Task: estimate the HISS result for Al₃AsTe₂ (C2/m).
Answer: average volume per atom 22.1 Å3/atom

Task: estimate the r2SCAN meta-GGA result for Ir₁₀NiAg (I4/mmm).
Answer: average volume per atom 14.2 Å3/atom

Task: estimate the r2SCAN+rVV10 result for Pd₂PtAg (P4/mmm).
Answer: average volume per atom 15.4 Å3/atom

Q: What does PET-OMAD-S (machine-learned potential) give for ZrGe (P21/m)?
A: The average volume per atom is 18.3 Å3/atom.

Q: What does HSE06 hybrid DFT give for IrSi₂ (Pnnm)?
A: The average volume per atom is 15.3 Å3/atom.

Task: estimate the DFT (PBEsol) result for ordered Sn₀.₅Ge₀.₅Se₂ (C2) ([100] axis strained uniaxially by -2%).
Answer: average volume per atom 28.3 Å3/atom

Task: estimate the rSCAN result for rock-salt lead(II) selenide (Fm-3m) ([111] axis strained uniaxially by -3.6%).
Answer: average volume per atom 29.1 Å3/atom
Experiment gives unstrained PbSe (Fm-3m) a volume of 28.45 Å³/atom (120 K, diffraction).

Task: estimate the DFT-LDA result for CdHg₆Te₇ (R3m).
Answer: average volume per atom 33.5 Å3/atom

Task: estimate the DFT (PBEsol) result for Mg₂Pd₃Zn (P4/mmm).
Answer: average volume per atom 14.9 Å3/atom

Task: estimate the HSE06 hybrid DFT result for Au₂AgGa (R-3m).
Answer: average volume per atom 17.4 Å3/atom

Task: estimate the r2SCAN meta-GGA result for Zn4TeSe3 (P-43m).
Answer: average volume per atom 24.1 Å3/atom

Q: What does HISS give for ordered K₀.₅Rb₁.₅LiBi (Pm)?
A: The average volume per atom is 40.5 Å3/atom.

Q: What does r2SCAN meta-GGA give for CdSiPAs (I212121)?
A: The average volume per atom is 22.5 Å3/atom.

Q: What does r2SCAN+rVV10 give for Ti₃Ir₂NiGa₃ (P-62m)?
A: The average volume per atom is 14.5 Å3/atom.

Task: estimate the DFT (PBEsol) result for ordered Cd₀.₂Hg₀.₆Zn₀.₂Se (Imm2) (at 2 GPa).
Answer: average volume per atom 26.4 Å3/atom

Task: estimate the HSE06+D3(BJ) result for As₄Se₃SCl₄ (Cm).
Answer: average volume per atom 23.9 Å3/atom